Simulation summary

[PET-OMat-S (machine-learned potential)] cristobalite-type PNO in No. 24, +1.6% uniaxial strain along [100]: volume = 13 Å3/atom
[DFT-r2SCAN] delta′-NbN in P63/mmc, +0.75% uniaxial strain along [1-100]: volume = 11 Å3/atom [observed: unstrained NbN (P63/mmc): volume = 10.55 Å³/atom (diffraction)]
[HISS+SOC] ScYC in No. 10, +2.4% uniaxial strain along [010]: volume = 21 Å3/atom
[DFT-r2SCAN] Ni2Ga in I4/mcm, at 8 GPa: volume = 12 Å3/atom
[optB86b-vdW] Zr3HfSc in No. 8, +2.4% biaxial strain in the (001) plane: volume = 23 Å3/atom
[HSEsol] HgCuAgSiTe4 in No. 82: volume = 29 Å3/atom
[vdW-DF3-opt2] WNbSi in No. 69: volume = 15 Å3/atom
[SCAN+rVV10] barium aluminum oxide in No. 40, +1% biaxial strain in the (001) plane: volume = 15 Å3/atom [observed: unstrained BaAl2O4 (P6322): volume = 14.88 Å³/atom (diffraction)]
[OFR2] AlIr2Ti in No. 139: volume = 14 Å3/atom
[DFT-HSE06] Ba4As2HBr in No. 166, +1.5% biaxial strain in the (0001) plane: volume = 36 Å3/atom
[optB88-vdW] In2V3TiC2 in No. 156: volume = 14 Å3/atom
[rev-vdW-DF2] molybdenum mononitride in No. 194, -0.5% uniaxial strain along [0001]: volume = 10 Å3/atom [observed: unstrained MoN (P63mc): volume = 10.01 Å³/atom (diffraction)]
[DFT (LDA)] In2AgSrGe in No. 107: volume = 23 Å3/atom
[DFT-r2SCAN] A15 AuV3, -1.2% biaxial strain in the (001) plane: volume = 14 Å3/atom [observed: unstrained AuV3 (Pm-3m): volume = 15.57 Å³/atom (diffraction)]
[DFT-PBEsol] Al2BaSiSe6 in No. 1: volume = 26 Å3/atom
[r2SCAN+D3(BJ)-ATM] γ-CuTi in No. 129, -1.2% biaxial strain in the (100) plane: volume = 14 Å3/atom [observed: unstrained CuTi (P4/nmm): volume = 14.22 Å³/atom (diffraction)]
[DFT-HSE06] Si2GeC in Cm: volume = 16 Å3/atom
[DFT-PBEsol] TaRuCo in P63/mmc: volume = 13 Å3/atom
[DFT-r2SCAN] SiTe2 in I-42d, +0.8% uniaxial strain along [001]: volume = 35 Å3/atom
[DFT-PBEsol] copper in No. 225, +1% biaxial strain in the (110) plane: volume = 11 Å3/atom [observed: unstrained Cu (Fm-3m): volume = 11.83 Å³/atom (diffraction)]
[PET-OMAD-S (machine-learned potential)] zircon-type LuVO4 in I41/amd: volume = 13 Å3/atom [observed: volume = 12.80 Å³/atom (298 K, diffraction)]
[DFT-HSE06] ScCdPd4 in F-43m: volume = 17 Å3/atom
[DFT-HSE06] In3Ag4Cu in No. 187: volume = 20 Å3/atom
[optB88-vdW] Pd3Zn in I4/mmm: volume = 15 Å3/atom